DFT results

Task: estimate the r2SCAN+rVV10 result for rhombohedral Zr2AsS (R-3m, rhombohedral).
Answer: volume 18.9 Å^3/atom

Task: estimate the r2SCAN result for rhombohedral RbK(IO3)2 (R3, rhombohedral).
Answer: volume 18.3 Å^3/atom

Task: estimate the vdW-DF-cx result for monoclinic MoNCl (C2/m, monoclinic).
Answer: volume 16.4 Å^3/atom

Q: What does r2SCAN give for rhombohedral Li2Mg2In (R3m, rhombohedral) (spin-unpolarized)?
A: The volume is 19.6 Å^3/atom.

Q: What does r2SCAN give for cubic Zr3Ga (Pm-3m, cubic)?
A: The volume is 20.5 Å^3/atom.

Q: What does r2SCAN give for orthorhombic Ca2MgNi3N3 (Amm2, orthorhombic)?
A: The volume is 14.3 Å^3/atom.

Q: What does r2SCAN give for Rh4ZnB3 (Pmmm)?
A: The volume is 11.1 Å^3/atom.

Q: What does r2SCAN+D4 give for rhombohedral (HF)3(NF3) (R3, rhombohedral)?
A: The volume is 11.4 Å^3/atom.

Q: What does r2SCAN give for rhombohedral LiSbTeO6 (R3, rhombohedral)?
A: The volume is 11.0 Å^3/atom.

Q: What does r2SCAN+D4 give for monoclinic Sb2O2(SO4) (C2/c, monoclinic)?
A: The volume is 15.0 Å^3/atom.

Q: What does r2SCAN give for orthorhombic Sr2NiGa (Cmcm, orthorhombic)?
A: The volume is 33.2 Å^3/atom.

Q: What does r2SCAN+rVV10 give for K2Na(BF4)3 (P213)?
A: The volume is 14.8 Å^3/atom.

Q: What does r2SCAN give for rhombohedral LiBa4Nb3O12 (R3m, rhombohedral)?
A: The volume is 14.2 Å^3/atom.
As measured, LiBa4Nb3O12 (P63mc) has a volume of 13.91 Å³/atom (diffraction).

Q: What does PBEsol give for cubic Au3TaTe4 (P-43m, cubic)?
A: The volume is 29.8 Å^3/atom.

Q: What does r2SCAN give for tetragonal Lu5YCu4 (P4mm, tetragonal)?
A: The volume is 21.5 Å^3/atom.

Task: estimate the r2SCAN+U+rVV10 result for cubic Tl2MnVCl6 (Fm-3m, cubic).
Answer: volume 24.5 Å^3/atom

Q: What does r2SCAN give for rhombohedral Li6BaAl (R-3m, rhombohedral)?
A: The volume is 25.6 Å^3/atom.

Task: estimate the r2SCAN result for tetragonal Ga4Al6Sn (I4/mmm, tetragonal).
Answer: volume 17.8 Å^3/atom

Task: estimate the r2SCAN+rVV10 result for tetragonal Zn2SnSe4 (I-4, tetragonal).
Answer: volume 25.1 Å^3/atom

Task: estimate the r2SCAN+rVV10 result for orthorhombic La3SnSb (Cmmm, orthorhombic).
Answer: volume 33.2 Å^3/atom

Task: estimate the PBE result for cubic Rb2Au4Pb (F-43m, cubic).
Answer: volume 37.2 Å^3/atom

Task: estimate the r2SCAN result for orthorhombic ThVB4 (Cmmm, orthorhombic).
Answer: volume 11.0 Å^3/atom

Task: estimate the r2SCAN result for tetragonal SrY4As4 (I4/mmm, tetragonal).
Answer: volume 28.0 Å^3/atom

Q: What does r2SCAN+rVV10 give for BiF4 (Cmce)?
A: The volume is 12.4 Å^3/atom.

Task: estimate the r2SCAN result for hexagonal BaB3C3 (P-62m, hexagonal).
Answer: volume 14.1 Å^3/atom

Q: What does r2SCAN give for tetragonal LiAlS2 (I-42d, tetragonal)?
A: The volume is 19.8 Å^3/atom.

Q: What does r2SCAN give for Ba2CuO2F (R-3m)?
A: The volume is 21.5 Å^3/atom.

Task: estimate the r2SCAN result for rhombohedral Li4ZnP2 (R-3m, rhombohedral).
Answer: volume 14.2 Å^3/atom

Q: What does r2SCAN give for cubic La3MgN (Pm-3m, cubic)?
A: The volume is 27.8 Å^3/atom.

Q: What does r2SCAN+rVV10 give for In2TeCl6 (Fm-3m)?
A: The volume is 27.8 Å^3/atom.

Q: What does r2SCAN give for monoclinic RbCr3As3 (P21/m, monoclinic)?
A: The volume is 23.9 Å^3/atom.

Q: What does r2SCAN+rVV10 give for orthorhombic Ba2MgCd2 (Immm, orthorhombic)?
A: The volume is 35.4 Å^3/atom.